When ordered ZnIn0.5Al1.5O4 [R-3m] (at 12 GPa) is calculated with HSE06, the calculated band gap is 4.9 eV.
When PI3 [R-3] is calculated with PBE+D3(BJ), the calculated band gap is 1.9 eV.
We ran PBE+D4 on ordered In0.8Ga0.2Bi [R3m] ((0001) in-plane biaxial strain of +2.25%) and found that its calculated band gap is 0.0 eV.
We ran HSE06 on Sn2Se3Te [P3m1] and found that its calculated band gap is 0.0 eV.
We ran HSEsol on berthierite (FeSb2S4) [Pnma] (at 2 GPa) and found that its calculated band gap is 1.2 eV.
We ran PW91 on MgSrCl4 [Cmc21] and found that its calculated band gap is 4.9 eV.
We ran AM05 on beta-Hg3K2Ge2S8 (applied [001]–[010] shear of +3.38%) and found that its calculated band gap is 1.6 eV. Experiment gives unstrained Hg3K2Ge2S8 (C2) an optical gap of 2.7 eV (at an unstated temperature).
We ran RPBE on CdGeSi2O7 [C2] and found that its calculated band gap is 3.2 eV.